First-principles data

We ran MACE-MPA-0 (machine-learned potential) on Pb₂SiN₄ in Imma and found that its formation energy per atom is 0.3 eV/atom.
We ran DFT (PBEsol) on BaAg₂S₂ in P3̄m1 (remark: without LO-TO splitting) and found that its highest phonon wavenumber at q = 0 (without LO–TO splitting) is 259 1/cm.
We ran DFT (r2SCAN) on Sb₄O₄SeTe in C2/m (remark: doubtful: it includes the strain energy of another functional's geometry) and found that its formation energy per atom is -0.9 eV/atom.
When Cr₂Ga in I4/mmm is calculated with DFT (LDA) (remark: doubtful: it includes the strain energy of another functional's geometry), the formation energy per atom is -0.1 eV/atom.
When hexagonal close-packed Sn (relaxed from hcp) is calculated with TPSS, the calculated VBM–CBM gap is 0.0 eV. Measurements on Sn (α (gray tin)) find a band gap of 0.0 eV.
We ran DFT (LDA) on VTiC₂ in P4/mmm and found that its calculated VBM–CBM gap is 0.0 eV.
When calomel (HgCl) (+2% biaxial strain in (100), no Poisson relaxation) is calculated with DFT (r2SCAN) (remark: doubtful), the harmonic mean of the directional hole effective masses is 1.701 m_0.
We ran PET-OMAD-S (machine-learned potential) on ordered Ta₀.₅Nb₀.₅Si in R3̄m and found that its G_H is 51.83 GPa, its VRH Young's modulus is 140.4 GPa, its stiffness matrix element C11 is 230.9 GPa, its stiffness matrix element C12 is 105.3 GPa, its stiffness matrix element C13 is 145.8 GPa and its stiffness matrix element C33 is 186.9 GPa.
We ran DFT (PBE) on ordered Cd₀.₇₅Zn₀.₂₅Te in P4̄3m and found that its ρ_calc is 5.487 g/cm³, its ⟨d_NN⟩ is 2.763 Å, its unit-cell edge length a is 6.513 Å and its ⟨d_NN⟩ (Te site, 4-fold coordination) is 2.822 Å.
When Ho₂DyMn in Pnma is calculated with DFT (PBE), the formation energy per atom is 0.1 eV/atom.
We ran DFT (PBEsol) on Hf2ZrTiSi4 in Pm (+2.25% shear strain between [010] and [001]) and found that its ⟨d_NN⟩ is 2.531 Å, its distance from hafnium to the closest atom in its first coordination shell is 2.619 Å and its longest center-to-vertex distance in the Hf coordination polyhedron is 2.908 Å.
We ran DFT (PBEsol) on pyrite FeS₂ in Pa3̄ and found that its atomic volume is 13 Å3/atom. In experiments on it, the volume is 13.25 Å³/atom (diffraction).
We ran MACE-MPA-0 (machine-learned potential) on cubic perovskite BaRuO₃ in Pm3̄m (+2.25% shear deformation between [110] and [001]) and found that its E(ε) − E(0) is 1.574 meV atom⁻¹ and its shear stress component is 1.677 GPa.
When orthorhombic tridymite (SiO₂) in C222₁ (-0.75% axial strain in the [100] direction) is calculated with Tersoff (force field), the atomic volume is 16 Å3/atom. Experiment gives unstrained SiO2 (C2221) a volume of 15.08 Å³/atom (diffraction).
When MoReSe₄ in P2₁/m is calculated with optB88-vdW, the formation energy per atom is -0.4 eV/atom.
When a free-standing 2D crystal of ordered InTe₀.₅Se₀.₅ (+2% in-plane uniaxial strain perpendicular to the shortest lattice vector, other dimensions fixed) is calculated with DFT (LDA) (remark: doubtful), the conduction band minimum below the vacuum level is 4.4 eV.